[PBE0-1/3] Rh2O3(II)-type diindium trioxide, -3% biaxial strain in the (010) plane: average volume per atom = 12 Å3/atom [measured: unstrained In2O3 (R-3c): volume = 12.61 Å³/atom (diffraction)]
[PBEsol] Ag5Ir2 (C2/m): Debye temperature ΘD from the average sound velocity = 245.3 K
[PBEsol] trisilver arsenide (Ag3As) (Pmmn) (remark: without LO-TO splitting): maximum zone-center phonon frequency (no LO-TO splitting) = 161 cm⁻¹
[optB88-vdW] silicon(IV) oxide (SiO2) (C222_1), +1.2% shear strain between [100] and [010]: calculated lowest direct bandgap = 5.543 eV [measured: unstrained SiO2 (P42/mnm): optical gap = 8.75 eV (single crystal, 290 K, optical absorption threshold)]
[PBEsol] HfLu2MgO6 (R3): density = 8.743 g/cc, mean distance to the closest neighbouring atom = 2.078 Å, cell parameter a = 5.456 Å, length of lattice vector c = 14.34 Å, average distance from the Lu site to its 6 nearest neighbors = 2.231 Å
[HSE06+D3(BJ)] ordered Sn0.5Ge0.5As (Cm): calculated band gap Eg = 0.7 eV
[MACE-MPA-0 (machine-learned potential)] Li2CdI4 (Cmmm): K0 = 16 GPa
[PET-OMAD-S (machine-learned potential)] Pb3SrS4 (R-3m), -1% uniaxial strain along [1-100]: average volume per atom = 26 Å3/atom